Simulation summary

rev-vdW-DF2 run on MoSTe [Pm] finished: lattice constant a = 5.766 Å, lattice constant b = 3.346 Å, lattice constant c = 13.54 Å, density = 6.500 g/cm³, mean distance to the nearest neighbour = 2.517 Å, β of the conventional cell = 90.01 °
PBE0@PBE run on 4H-SiC, -1% biaxial strain parallel to (112̄0) finished: calculated band gap = 3.77 eV [experiment: unstrained SiC (4H polytype, P63mc): band gap = 3.26 eV]
GGA-PBEsol run on cubic BaZrO3 [Pm-3m], +2% biaxial strain in the (110) plane, other dimensions held (remark: without LO-TO splitting) finished: top optical phonon = 465 cm⁻¹ [experiment: unstrained BaZrO3 (cubic perovskite, Pm-3m): highest zone-centre phonon = 520 cm⁻¹ (ceramic, IR spectroscopy)]
GGA-PBE run on Al₄Te [P4₂/nmc] finished: calculated band gap = 0.00 eV
HSEsol run on ordered W₀.₅Mo₀.₅Se₂, two-dimensional crystal, in-plane uniaxial ε = +0.75%, ⊥ shortest lattice translation finished: calculated smallest direct gap = 1.955 eV
PET-OMat-S (machine-learned potential) run on NiPtCoMn [Pmm2] finished: energy of formation = -0.07 eV per atom
PBE+D3 run on SiGeN₂F₂ [Cmmm] finished: calculated band gap = 1.15 eV
PBE+D3(BJ) run on SnTaS₃Se [P3m1] finished: density = 6.147 g/cm³, mean distance to the nearest neighbour = 2.540 Å, lattice constant a = 3.532 Å, lattice constant c = 11.87 Å, mean distance from the Ta site to its 6 nearest neighbours = 2.557 Å
DFT-LDA run on NbNiSi₂ [Pmmm] finished: density of states within about 0.2 eV of the Fermi level = 0.505 states/eV per atom, mean Fermi velocity = 4.214 10⁵ m/s
PET-OMat-S (machine-learned potential) run on PbSrPBr, two-dimensional crystal, at the lattice parameters of SrPbPI finished: lowest optical phonon at the zone centre (negative if imaginary) = 54.65 cm⁻¹
DFT-LDA run on NbTa₂N₃ [R32], -1.6% biaxial strain parallel to (101̄0) finished: lattice constant c = 8.419 Å, density = 13.38 g/cm³, mean distance to the nearest neighbour = 2.175 Å, shortest distance from Nb to its first shell of neighbours = 2.181 Å, longest distance from Nb to its first shell of neighbours = 2.199 Å, strain normal to the (10-10) plane = 1.036 %
GGA-PBE run on GeSiN₂O [P2₁], +3% biaxial strain parallel to (100) finished: mean electron mass = 0.40 electron masses
PET-OMAD-S (machine-learned potential) run on ScMgTe₂I [P2/m] finished: energy of formation = -0.87 eV per atom
rSCAN run on NbScPb₂O₆ [P4/mmm] (remark: doubtful) finished: mean electron mass = 0.45 electron masses
GGA-PBEsol run on SnSSe [R3m], uniaxial [11̄00] strain of +0.8% finished: volume = 24.9 Å³ per atom
GGA-PBE run on Nb₂Ta₂TiN₅ [R3m], at 8 gigapascals finished: density of states within about 0.2 eV of the Fermi level = 0.444 states/eV per atom